Computed values

Formula & Space group & System & Method & Remark & Result & expt. \\
\hline
InCdCa2 & P4/mmm, No. 123 & - & PET-OMat-S (machine-learned potential) & - & compression modulus 32 GPa & - \\
HgCdMgTe3 & Cm, No. 8 & - & r2SCAN meta-GGA & - & lattice parameter a 15.30 Å; unit cell dimension b 4.632 Å; cell length c 6.514 Å; crystal density 5.724 g/cm³; average nearest-neighbor distance ⟨d_NN⟩ 2.812 Å; conventional unit cell angle β 115.2 degrees & - \\
Li2K2TeSe & Pmc21, No. 26 & - & r²SCAN+rVV10 & - & atomic volume 25.9 Å³/atom & - \\
Ga2Li2Se3S & C2, No. 5 & - & WC & - & atomic volume 22.5 Å³/atom & - \\
MoCr2Nb2Ta & Cmmm, No. 65 & biaxially strained by -2.4% in the (010) plane & HSE06 hybrid DFT & without LO-TO splitting & highest phonon wavenumber at q = 0 (without LO–TO splitting) 302 cm-1 & - \\
In2AgPSe2 & I-4m2, No. 119 & - & DFT-LDA & - & atomic volume 25.7 Å³/atom & - \\
Be2Zn2Te3S & Cm & - & HSE06 hybrid DFT & doubtful: it includes the strain energy of another functional's geometry & energy of mixing ΔE_mix (reference states: BeZnS2 and BeZnTe2, both in space group Cm) 65.11 meV atom⁻¹ & - \\
SnCoMn2 & F-43m, No. 216 & biaxially strained by +2% in the (111) plane, cell otherwise fixed & HSE06 hybrid DFT & - & theoretical VBM–CBM gap 0.00 eV & - \\
SnMg4S5 & Immm, No. 71 & - & PET-OMAD-S (machine-learned potential) & without LO-TO splitting & highest phonon wavenumber at q = 0 (without LO–TO splitting) 326 cm-1 & - \\
PtNb3Ta & Cmmm, No. 65 & - & GGA-PBEsol & - & polycrystalline longitudinal sound velocity 4.695 km s⁻¹; isotropic aggregate V_S 2.078 km s⁻¹; elastic Debye temperature θ_D 271.8 K & - \\
Cd2Mg2Se3Te & Pm, No. 6 & - & SCAN & doubtful: it includes the strain energy of another functional's geometry & formation energy per atom -0.98 eV atom⁻¹ & - \\
Al9Pt2Sr & P6/mmm, No. 191 & - & HSE06 hybrid DFT & - & density of states N(E) averaged over approximately E_F ± 0.4 eV 0.291 states/eV per atom; polycrystalline shear modulus in the Voigt-Reuss-Hill approximation 46.73 GPa; Young's modulus E in the Hill approximation 119.4 GPa; elastic stiffness coefficient c11 165.2 GPa; elastic stiffness coefficient c12 88.57 GPa; elastic stiffness coefficient c13 45.28 GPa & - \\
Zn3S2Se & Cmc21, No. 36 & - & r2SCAN meta-GGA & - & frequency of the lowest Γ-point optical mode (negative values denote imaginary frequencies) 64.76 cm-1 & - \\
Sn2MgCaO6 & R3, No. 146 & - & GGA-PBEsol & doubtful & direction-averaged hole mass m_h (harmonic mean) 2.931 m0 & - \\
NbBa2LiO6 & Fm-3m, No. 225 & - & MACE-MPA-0 (machine-learned potential) & - & polycrystalline longitudinal sound velocity 4.608 km s⁻¹; isotropic aggregate V_S 2.272 km s⁻¹; elastic Debye temperature θ_D 312.6 K & - \\
Sn4Ni3 & C2/m, No. 12 & external pressure of 5 GPa & r2SCAN meta-GGA & - & atomic volume 17.0 Å³/atom & Sn4Ni3 (C2/m) at ambient pressure: volume = 17.86 Å³/atom (diffraction) \\
InAl3PSb3 & R3m & - & HSE06 hybrid DFT & - & formation energy per atom -0.31 eV atom⁻¹ & - \\
RbF2 & I4/mmm & +3% uniaxial strain along [100], other dimensions held & SevenNet-l3i5 (machine-learned potential) & - & strain energy per atom 2.474 meV atom⁻¹; longitudinal stress in uniaxial tension (+) or compression (−) 1.302 GPa & - \\
AgBiF4 & P4/mmm & - & PBEsol+D4 & doubtful & direction-averaged hole mass m_h (harmonic mean) 4.577 m0 & - \\
Sn2Cd2La3 & Immm, No. 71 & - & GGA-PBEsol & - & formation energy per atom -0.59 eV atom⁻¹ & - \\
SnIn & P4/mmm, No. 123 & [100] axis strained uniaxially by -1% & r2SCAN meta-GGA & doubtful: the k-mesh, or the interpolation on it, may be too coarse; without LO-TO splitting & highest phonon wavenumber at q = 0 (without LO–TO splitting) 82 cm-1 & - \\
InB4P3As2 & Imm2, No. 44 & - & PET-OMAD-S (machine-learned potential) & - & frequency of the lowest Γ-point optical mode (negative values denote imaginary frequencies) 76.78 cm-1 & - \\
GaMn2Si & Cmmm, No. 65 & - & vdW-DF-cx & - & density of states N(E) averaged over approximately E_F ± 0.4 eV 0.693 states/eV per atom; spin polarization near the Fermi level -47.50 %; maximum local spin moment 1.938 Bohr magnetons & - \\
Cr3N2 & R-3m, No. 166 & [1-100] axis strained uniaxially by -2.4% & r²SCAN+rVV10 & - & atomic volume 8.6 Å³/atom & - \\
Sc3Si & Pm-3m, No. 221 & - & r2SCAN meta-GGA & - & crystal density 3.392 g/cm³; average nearest-neighbor distance ⟨d_NN⟩ 3.044 Å; lattice parameter a 4.305 Å; average Si-site bond length (12 nearest neighbors) 3.044 Å & - \\
InGa2As2Sb & P3m1 & - & GGA-PBEsol & - & formation energy per atom -0.14 eV atom⁻¹ & - \\
tungstenite (WS2) & P63/mmc, No. 194 & strained +1.12% in shear between [11-20] and [0001] & GFN1-xTB (tight binding) & doubtful: it relaxed to a cell whose proportions differ from the given one's by over 8% & strain energy per atom 0.087 meV atom⁻¹; shearing stress 0.134 GPa & - \\
Cr2CuRuNi2Ga2 & C222 & - & GGA-PBEsol & not the ground state & magnetization M 0.55 Bohr magnetons per atom & - \\
Rb2TlPO4 & Imm2 & - & GGA-PBEsol & without LO-TO splitting & highest phonon wavenumber at q = 0 (without LO–TO splitting) 991 cm-1 & - \\
CsMgAuSeS & C2/m & - & TASK & doubtful & direction-averaged hole mass m_h (harmonic mean) 0.608 m0 & - \\
NbWS4 & P-6m2, No. 187 & - & HSE06+D3(BJ) & - & density of states N(E) averaged over approximately E_F ± 0.2 eV 0.335 states/eV per atom & - \\
Al2B & R-3m, No. 166 & - & OFR2 & - & formation energy per atom 0.04 eV atom⁻¹ & - \\